First-principles data

- MnFePt6 (P4/mmm): PBEsol cell volume per atom 14.4 Å³/atom
- HfN (P63/mmc), +1.6% uniaxial strain along [0001], other dimensions held: PET-MAD-S 1.6 (machine-learned potential) (remark: without LO-TO splitting) highest phonon wavenumber at q = 0 (without LO–TO splitting) 600 cm⁻¹
- SiGe (P3m1, No. 156), ε = +1.5% along [0001], all other strain components zero: PET-OMat-S (machine-learned potential) (remark: without LO-TO splitting) highest phonon wavenumber at q = 0 (without LO–TO splitting) 462 cm⁻¹ [experiment: Si0.5Ge0.5 (diamond-type random alloy, Fd-3m): highest zone-centre phonon = 490 cm⁻¹ (film, 300 K, Raman scattering)]
- Mn2Os2O9 (Fdd2): r2SCAN largest atomic spin magnetic moment 4.280 μB
- CaH4ZnO4, sheet, +0.5% biaxial strain in its plane: rev-vdW-DF2 calculated band gap 3.37 eV
- Cd3Se2Te (Cmc21), -1.2% uniaxial strain along [100]: PET-OMAD-S+D3(BJ) (machine-learned potential) total energy per atom referenced to zero strain 0.532 meV per atom, uniaxial stress σ (positive in tension) -0.482 GPa
- AuCu3-type ScIn3, (111) in-plane biaxial strain of -1.5%: PBE (remark: doubtful) average electron speed at the Fermi level 5.659 10⁵ m/s
- hafnium zirconium selenide (HfZrSe4) (P4/nbm, No. 125): HSE06@PBE calculated minimum direct band gap 1.262 eV
- Hf3S2Se2Te2, two-dimensional (2D) nanosheet: PBEsol E_vac − E_F 4.93 eV
- zinc-blende CdSe: PBE bulk modulus 46 GPa [experiment: CdSe (wurtzite, P63mc): bulk modulus = 53 GPa]
- gallium aluminum nitride (GaAl3N4) (P-4m2, No. 115), (110) biaxial strain, ε_∥ = -3.6%, ε_⊥ = 0: PBEsol total energy per atom referenced to zero strain 41.39 meV per atom, avg. in-plane stress (+ = tension) -18.35 GPa
- wurtzite AlSb: PBEsol c33 110.0 GPa, c44 22.49 GPa, ν_VRH 0.278, empirical-model Hv 4.228 GPa, polycrystalline P-wave velocity 4.652 km s⁻¹, transverse elastic wave velocity in the polycrystal 2.579 km s⁻¹ [experiment: AlSb (F-43m): Knoop hardness = 4 GPa, longitudinal speed of sound = 4.85 km/s (298 K), transverse speed of sound = 2.84 km/s; AlSb (zincblende, F-43m): Poisson's ratio = 0.33]